DFT results

Q: What does r2SCAN+D3(BJ) give for K4H3F [I4/mmm] (remark: without LO-TO splitting)?
A: The maximum zone-center phonon frequency (no LO-TO splitting) is 673 1/cm.

Q: What does HSEsol give for ZrAl$_2$Ga [#139] (remark: without LO-TO splitting)?
A: The maximum zone-center phonon frequency (no LO-TO splitting) is 307 1/cm.

Q: What does PBEsol give for scheelite-type ScVO4 [I41/a] (+1% biaxial strain in the (110) plane) (remark: without LO-TO splitting)?
A: The maximum zone-center phonon frequency (no LO-TO splitting) is 830 1/cm.
When unstrained ScVO4 (I41/a) is measured, the highest zone-centre phonon is 826.1 cm⁻¹ (powder, Raman).

Task: estimate the HISS result for RaCd2Bi2 [P-3m1] (remark: without LO-TO splitting).
Answer: maximum zone-center phonon frequency (no LO-TO splitting) 113 1/cm

Task: estimate the PET-OMat-S (machine-learned potential) result for TiIrRhPb [#119] (remark: without LO-TO splitting).
Answer: maximum zone-center phonon frequency (no LO-TO splitting) 207 1/cm

Task: estimate the rVV10 result for WSn$_3$S$_6$Te$_2$ [#156] (fixed WMo$_3$S$_6$Te$_2$ cell) (remark: without LO-TO splitting).
Answer: maximum zone-center phonon frequency (no LO-TO splitting) 380 1/cm

Q: What does HSEsol give for AgLiCu$_2$Br$_4$ [#23] (fixed KLiCu$_2$Br$_4$ cell) (remark: without LO-TO splitting)?
A: The maximum zone-center phonon frequency (no LO-TO splitting) is 268 1/cm.

Q: What does HSE06+D3(BJ) give for PSe$_2$ [#5] (remark: without LO-TO splitting)?
A: The maximum zone-center phonon frequency (no LO-TO splitting) is 412 1/cm.

Task: estimate the MACE-MPA-0 (machine-learned potential) result for Au$_2$GaSb [#160] (remark: without LO-TO splitting).
Answer: maximum zone-center phonon frequency (no LO-TO splitting) 119 1/cm

Task: estimate the HSE06 result for NbIr3 [Pm-3m] (+3% uniaxial strain along [111]) (remark: without LO-TO splitting).
Answer: maximum zone-center phonon frequency (no LO-TO splitting) 193 1/cm

Q: What does r2SCAN give for ordered CdS$_{0.25}$Se$_{0.75}$ [#160] (+2% biaxial strain in (0001), no Poisson relaxation) (remark: without LO-TO splitting)?
A: The maximum zone-center phonon frequency (no LO-TO splitting) is 262 1/cm.

Task: estimate the PBEsol result for Pb$_3$GeSSe$_3$ [#8] (fixed Pb$_3$SnSSe$_3$ cell) (remark: without LO-TO splitting).
Answer: maximum zone-center phonon frequency (no LO-TO splitting) 185 1/cm

Task: estimate the SevenNet-l3i5 (machine-learned potential) result for La$_2$Pt$_4$ZnAg$_3$ [#21] (+2% biaxial strain in (100), no Poisson relaxation) (remark: without LO-TO splitting).
Answer: maximum zone-center phonon frequency (no LO-TO splitting) 156 1/cm

Q: What does PBEsol give for Hf$_2$Ti$_2$O [#123] (remark: without LO-TO splitting)?
A: The maximum zone-center phonon frequency (no LO-TO splitting) is 498 1/cm.

Q: What does PBEsol give for AuGaSe2 [P42/m] (-1% biaxial strain in the (110) plane) (remark: without LO-TO splitting)?
A: The maximum zone-center phonon frequency (no LO-TO splitting) is 281 1/cm.

Q: What does PET-OMAD-S (machine-learned potential) give for TaNbCu₃Al₃ [P4mm, #99] (remark: without LO-TO splitting)?
A: The maximum zone-center phonon frequency (no LO-TO splitting) is 344 1/cm.

Q: What does r2SCAN give for TiAl [#221] (fixed FeAl cell) (remark: without LO-TO splitting)?
A: The maximum zone-center phonon frequency (no LO-TO splitting) is 495 1/cm.

Task: estimate the PBEsol result for SrNa$_2$SiTe$_4$ [#23] (fixed SrAg$_2$SiTe$_4$ cell) (remark: without LO-TO splitting).
Answer: maximum zone-center phonon frequency (no LO-TO splitting) 373 1/cm

Task: estimate the PBEsol result for Cd$_2$Be$_3$S$_3$Se$_2$ [#44] (remark: without LO-TO splitting).
Answer: maximum zone-center phonon frequency (no LO-TO splitting) 568 1/cm

Task: estimate the r2SCAN+rVV10 result for WOCl4 [I4] (+0.5% biaxial strain in the (001) plane) (remark: without LO-TO splitting).
Answer: maximum zone-center phonon frequency (no LO-TO splitting) 819 1/cm

Q: What does EAM (force field) give for AgAl$_4$ [#139] (remark: without LO-TO splitting)?
A: The maximum zone-center phonon frequency (no LO-TO splitting) is 276 1/cm.

Task: estimate the LDA result for Ti$_2$Ni [#139] (remark: without LO-TO splitting).
Answer: maximum zone-center phonon frequency (no LO-TO splitting) 333 1/cm

Task: estimate the PET-MAD-S 1.6 (machine-learned potential) result for GeSi5C2 [Pmm2] (remark: without LO-TO splitting).
Answer: maximum zone-center phonon frequency (no LO-TO splitting) 705 1/cm

Task: estimate the r2SCAN result for GaAl$_2$N$_3$ [#139] (-2.4% (001) biaxial strain) (remark: without LO-TO splitting).
Answer: maximum zone-center phonon frequency (no LO-TO splitting) 730 1/cm

Q: What does BLYP give for KTl$_2$AlF$_6$ [#225] (remark: without LO-TO splitting)?
A: The maximum zone-center phonon frequency (no LO-TO splitting) is 520 1/cm.

Q: What does r2SCAN give for Pb$_3$SO$_4$I$_2$ [#38] (remark: without LO-TO splitting)?
A: The maximum zone-center phonon frequency (no LO-TO splitting) is 656 1/cm.

Task: estimate the r2SCAN result for BaLu$_2$O$_4$ [#63] (remark: without LO-TO splitting).
Answer: maximum zone-center phonon frequency (no LO-TO splitting) 599 1/cm

Q: What does PET-OMAD-S (machine-learned potential) give for ordered In$_{0.4}$Ga$_{0.4}$Al$_{0.2}$As [#119] (remark: without LO-TO splitting)?
A: The maximum zone-center phonon frequency (no LO-TO splitting) is 355 1/cm.

Q: What does PBEsol give for FeRh$_3$Al$_2$ [#123] (-3% uniaxial deformation along [100]) (remark: without LO-TO splitting)?
A: The maximum zone-center phonon frequency (no LO-TO splitting) is 385 1/cm.

Q: What does rev-vdW-DF2 give for CdI2-type SiS$_2$ (+1% uniaxial deformation along [11$\bar{2}$0]) (remark: without LO-TO splitting)?
A: The maximum zone-center phonon frequency (no LO-TO splitting) is 554 1/cm.
In the lab, unstrained SiS2 (bulk chain structure of edge-sharing tetrahedra, Ibam) shows a highest zone-centre phonon of 630 cm⁻¹ (Raman).

Q: What does HSE06 give for RbLiWO$_4$ [#82] (-3.6% [001] uniaxial strain, lateral dimensions fixed) (remark: without LO-TO splitting)?
A: The maximum zone-center phonon frequency (no LO-TO splitting) is 987 1/cm.

Task: estimate the CHGNet 0.3.0 (machine-learned potential) result for ordered In$_{0.8}$Al$_{0.2}$P$_{0.2}$As$_{0.8}$ [#44] (under 1.5 GPa) (remark: without LO-TO splitting).
Answer: maximum zone-center phonon frequency (no LO-TO splitting) 247 1/cm